MgO2Sn (P4mm); PBE+D3(BJ); volume: 17.0 Å³/atom
Ag3Sb (Pmm2); r2SCAN meta-GGA; lattice constant a: 3.189 Å; lattice constant b: 4.712 Å; lattice constant c: 5.239 Å; density: 9.394 g/cm³; mean distance to the nearest neighbour: 2.922 Å; shortest distance from Sb to its first shell of neighbours: 2.962 Å; vs observed: a = 2.979, b = 4.813, c = 5.215 Å (diffraction, on the paper's own axes), density 9.76 g/cm³ (dyscrasite, calculated from X-ray cell)
CdMnSe2 (Cm); PET-OMat-S (machine-learned potential); shear modulus (Hill average): 13.02 GPa; Young's modulus (Hill average): 35.67 GPa; Poisson's ratio (Hill average): 0.370; longitudinal speed of sound in a polycrystal: 3.597 km/s; transverse speed of sound in a polycrystal: 1.636 km/s; elastic Debye temperature: 181.3 K
2H-SnS2 (P-3m1), +1.6% biaxial strain in the (0001) plane, other dimensions held; DFT-LDA; hole mass (harmonic mean over directions): 0.402 m_e; energy relative to the unstrained cell: 5.555 meV/atom; mean in-plane stress, positive in tension: 2.514 GPa
AlLaNbO6Pb (F-43m), -1% biaxial strain in the (111) plane; r2SCAN meta-GGA; density of states within about 0.2 eV of the Fermi level: 0.516 states/eV per atom; energy relative to the unstrained cell: 1.439 meV/atom; mean in-plane stress, positive in tension: -2.233 GPa
GaSe, sheet, +2.4% biaxial strain in its plane; GGA-PBE; ionization energy: 5.74 eV
CrN (I4/mmm), +2.25% shear strain between [110] and [001]; GGA-PBE; largest spin moment on one atom: 2.254 μB; energy relative to the unstrained cell: 1.409 meV/atom; shear stress: 2.120 GPa; vs observed: unstrained CrN (orthorhombic antiferromagnetic, Pnma): ordered moment 2.36 μB (for Cr, neutron diffraction)
SSe3Sn4 (Pmmm); PET-OMAD-S (machine-learned potential); energy of formation: -0.44 eV/atom